{"formula": "InRhLa₄", "sg": "C2/c, #15", "case": "(001) face, slab thickness = 5.6 Å", "xc": "HSE06", "theoretical E_g [eV]": 0.00}
{"formula": "Nb₂Te₃", "sg": "P2₁/m, #11", "case": "(010) face, slab thickness = 3.6 Å", "xc": "HSE12s", "theoretical E_g [eV]": 0.41}
{"formula": "Cs2NiPo2", "sg": "Immm", "xc": "HSE12", "theoretical E_g [eV]": 1.45}
{"formula": "InGaPAs", "sg": "P2221", "xc": "r2SCAN0", "theoretical E_g [eV]": 2.12}
{"formula": "Al₃Au₂Ba", "sg": "C2/m, #12", "case": "(110) face, slab thickness = 4.2 Å", "xc": "PBEsol", "theoretical E_g [eV]": 0.00}
{"formula": "MoNbS₃Se", "sg": "Pm, #6", "case": "two-dimensional crystal, 1-layer slab", "xc": "HSE03", "theoretical E_g [eV]": 0.00}
{"formula": "Al₁₀Co₂NbTi", "sg": "I4/mmm, #139", "xc": "HSE06", "theoretical E_g [eV]": 0.00}
{"formula": "TiPdGe", "sg": "P-6m2", "xc": "PBEsol", "theoretical E_g [eV]": 0.00}
{"formula": "V₂Ti₂HfN₅", "sg": "I4/mmm, #139", "case": "(110) face, slab thickness = 6.3 Å", "xc": "PBEsol+DMFT", "theoretical E_g [eV]": 0.00}
{"formula": "CdRbSbBr₆", "sg": "P312, #149", "xc": "HSE06", "theoretical E_g [eV]": 3.79}
{"formula": "Ta2NbC3", "sg": "P-3m1", "case": "(10-10) surface, 10.9 Å film", "xc": "MS1", "theoretical E_g [eV]": 0.00}
{"formula": "Rb3OI", "sg": "P63/mmc", "xc": "HSE06", "theoretical E_g [eV]": 2.05}
{"formula": "TiCu3", "sg": "Pmmn", "case": "(100) surface, 8.5 Å film", "xc": "HSE06", "theoretical E_g [eV]": 0.00}
{"formula": "Ga₂SrS₄", "sg": "I422, #97", "xc": "HSE06", "theoretical E_g [eV]": 3.89, "experimental value": "Ga2SrS4 (orthorhombic, Fddd): band gap = 4.4 eV"}
{"formula": "In₂Sc₃Mg", "sg": "P4/mmm, #123", "case": "(110) face, slab thickness = 5.0 Å", "xc": "r2SCAN", "theoretical E_g [eV]": 0.00}
{"formula": "CuAl11", "sg": "C2/m", "xc": "AM05", "theoretical E_g [eV]": 0.00}
{"formula": "W₃V₄Ti₂", "sg": "P3̄m1, #164", "case": "(101̄0) face, slab thickness = 11.3 Å", "xc": "HSE06", "theoretical E_g [eV]": 0.00}
{"formula": "Y₂Ba₃O₆", "sg": "I4/mmm, #139", "xc": "HSE06", "theoretical E_g [eV]": 4.01}
{"formula": "IrKSe₂", "sg": "R3̄m, #166", "xc": "LAK", "theoretical E_g [eV]": 1.44}
{"formula": "InAu₂La", "sg": "P6₃/mmc, #194", "xc": "AM05", "theoretical E_g [eV]": 0.00}
{"formula": "ullmannite-type IrSbSe", "sg": "P213", "case": "(001) surface, 9.3 Å film", "xc": "vdW-DF-cx", "remark": "doubtful: the gap is so narrow that the bands may be crossed or inverted", "theoretical E_g [eV]": 0.13}
{"formula": "IrPTe", "sg": "P2₁3, #198", "case": "(001) face, slab thickness = 15.1 Å", "xc": "SG4", "theoretical E_g [eV]": 0.34}
{"formula": "Te₃SeO₈", "sg": "C2, #5", "xc": "PBEsol", "theoretical E_g [eV]": 2.85}
{"formula": "Cu₂BaSe₂", "sg": "P3̄m1, #164", "case": "(112̄0) face, slab thickness = 4.2 Å", "xc": "HSE06", "theoretical E_g [eV]": 2.03, "experimental value": "bulk Cu2BaSe2 (Pnma): band gap = 1.8 eV (powder, 295 K, diffuse reflectance)"}